DFT results

[r2SCAN meta-GGA] monoclinic SrRuO4 [P2/c, #13]: total magnetic moment per atom = 0.0 μ_B/atom
[r2SCAN+rVV10] alpha-BaZn2As2: compression modulus = 62 GPa
[r2SCAN meta-GGA] cubic Ta3Zn2N [P4132, #213]: mean atomic volume = 14 Å3/atom
[r2SCAN+U, quasi-harmonic to first order] La2NiTiO6 [P21/c]: α_V/3 (300 K, r2SCAN+U) = 7.7 ppm/°C, r²SCAN+U average coefficient of linear thermal expansion between 300 and 1000 K = 8.99 ppm/°C, average Grüneisen parameter at 300 K (r2SCAN+U) = 1.37, thermal pressure coefficient (∂P/∂T)_V at 300 K (r2SCAN+U) = 3.76 MPa/K
[r2SCAN, without spin-orbit coupling, over all directions] monoclinic Ba8In8O19 [Cm, #8]: electron effective mass = 0.55 m_e
[r2SCAN meta-GGA] hexagonal MnCo6As4 [P-6m2, #187]: formation enthalpy = -0.1 eV/atom
[r2SCAN+rVV10] orthorhombic LaGeBi [Cmcm, #63], (130) facet: electron work function = 3.6 eV
[r2SCAN meta-GGA] TlIn5S6 [P21/m]: crystallographic density D_x = 5.23 g/cc, formation energy ΔE_cp relative to the most competing phases = -6 meV/atom, cohesive energy per atom = 3.36 eV/atom
[r2SCAN's bands fitted to HSE06's (with spin-orbit coupling)] tetragonal Sr4As2O [I4/mmm, #139]: band gap used in the calculation (HSE06 with spin-orbit coupling) = 1.75 eV
[r2SCAN+U] triclinic Zr2MoO6 [P-1, #2]: formation enthalpy = -3.2 eV/atom
[r2SCAN meta-GGA] cubic Y12Co6Al [Im-3, #204]: largest site-resolved magnetic moment = 1.04 μ_B, net magnetization = 0.03 T, magnitude of the spin polarization at the Fermi level = 39 %, energy by which FM order is favored over the best competing order = 15 meV per magnetic atom
[r2SCAN meta-GGA] monoclinic Pt5Ag7 [Pm, #6]: width of the spectral range with hyperbolic behavior = 0.00 eV, metric chroma (C*) = 5, L* value = 82, a* (CIE 1976 L*a*b*) = 2, b* = 4, plasma energy (minimum over polarisation directions) = 4.20 eV
[Boltzmann equation in r2SCAN] tetragonal AgIn3As2Te2 [P-4m2, #115]: relative coherence contribution to the lattice thermal conductivity at 300 K (r2SCAN) = 2.85 %, mean phonon Γ/ω (r2SCAN, 300 K) = 2.8 %
[r2SCAN+rVV10] cubic Rb2HgAsI6 [Fm-3m, #225], (211) facet (remark: perhaps lowered by a distortion): γ_surf = 0.2 J m⁻²
[r2SCAN meta-GGA] orthorhombic ordered Sn0.75Ge0.25O2 [Immm, #71]: compression modulus = 213 GPa
[r2SCAN+D4] orthorhombic Sb4S3 [Pnma, #62]: mean atomic volume = 31 Å3/atom
[r2SCAN meta-GGA] tetragonal PrMn2Si2 [I4/mmm, #139], (001) facet: electron work function = 2.4 eV
[the Bethe-Salpeter equation (on r2SCAN's bands, from G0W0's gap)] cubic BaPo [Fm-3m, #225]: computed first bright exciton energy (based on the G0W0 gap) = 3.04 eV
[phonons alone in r2SCAN, at 300 K] tetragonal CaIr4Si3 [P4/mmm, #123]: electronic mean free path ℓ at T = 300 K calculated with r²SCAN = 12.4 nm
[r2SCAN meta-GGA] tetragonal Ni4Si [I4/m, #87]: line resistivity at 8 nm linewidth and 300 K (square cross-section, r2SCAN with any spin-orbit coupling correction) = 20.8 μΩ-cm, electron momentum relaxation time at 300 K (Drude model) = 22.8 fs, phonon-limited resistivity at 77 K from the Ziman formula (r2SCAN, including any spin-orbit correction) = 1.20 μΩ-cm, r2SCAN plasma frequency = 4.57 eV, r2SCAN phonon-limited temperature coefficient of resistivity α at 300 K with any correction for spin-orbit coupling = 0.383 % per K, ρ_max/ρ_min over directions (r2SCAN, SOC-corrected where applicable) = 1.14
[r2SCAN meta-GGA] orthorhombic Fe3B [Pnma]: largest site-resolved magnetic moment = 2.67 μ_B, net magnetization = 2.10 T, magnitude of the spin polarization at the Fermi level = 22 %, energy by which FM order is favored over the best competing order = 220 meV per magnetic atom; vs experiment: Fe3B (tetragonal, I-4): saturation magnetisation 1.61 T (298 K)
[r2SCAN meta-GGA] trigonal YSc2S3 [P-3m1, #164]: spread of SC gap Δ(k) over the FS, r2SCAN = 53 %, intrinsic coherence length ξ_0 from r²SCAN = 83 nm, London magnetic penetration depth of the defect-free crystal from r2SCAN = 43 nm, twice the first moment of the Eliashberg function α²F(ω) in r2SCAN = 291 meV², logarithmic average phonon frequency ω_log in r2SCAN = 15.9 meV, pair-breaking current density in the absence of defects = 66.3 MA/cm²
[r2SCAN meta-GGA] orthorhombic Na2Ga2GeS6 [Fdd2, #43] (remark: without LO-TO splitting): highest Γ-point phonon frequency = 413 cm-1
[r2SCAN meta-GGA] monoclinic Mn3O5(OH) [Cm, #8], (010) facet: ionisation energy = 5.5 eV
[r2SCAN meta-GGA] orthorhombic Lu3Pt2Ga9 [Imm2, #44]: r2SCAN resistivity of a square wire of width 8 nm at 300 K = 41.1 μΩ-cm
[r2SCAN meta-GGA] tetragonal SrFeO4 [I41/a, #88]: total magnetic moment per atom = 0.0 μ_B/atom
[r2SCAN+rVV10, harmonic] rhombohedral ordered PbTe0.5Se0.5 [R-3m, #166]: softest cell-doubling zone-boundary phonon in r2SCAN (imaginary frequencies given as negative) = 29 cm-1, r2SCAN maximum zone-center phonon frequency without the nonanalytic correction = 126 cm-1, minimum optical phonon frequency at q = 0 (r2SCAN, imaginary given as negative) = 37 cm-1, average phonon frequency (r2SCAN) = 75 cm-1, vibrational zero-point energy at the r²SCAN level = 13.9 meV/atom, r2SCAN first phonon gap ω_top/ω_bottom (no gap = 1) = 1
[GGA-PBEsol] cubic Sc6Mg2N [Fm-3m, #225]: shear modulus μ = 46 GPa, Young's modulus (Y) = 112 GPa
[r2SCAN meta-GGA] spinel ZnGa2O4 [Fd-3m, #227], (110) facet: γ_surf = 1.6 J m⁻²
[r2SCAN+rVV10] skutterudite CoSb3, (310) facet, without spin polarization (remark: may be polar): γ_surf = 1.2 J m⁻²
[r2SCAN+rVV10] chalcopyrite-type ZnGeP2: mean atomic volume = 20 Å3/atom; vs experiment: volume 20.05 Å³/atom (diffraction)
[r2SCAN meta-GGA] tetragonal MgCdGe2As4 [I-4, #82]: crystallographic density D_x = 4.84 g/cc, formation energy ΔE_cp relative to the most competing phases = 3 meV/atom, cohesive energy per atom = 3.01 eV/atom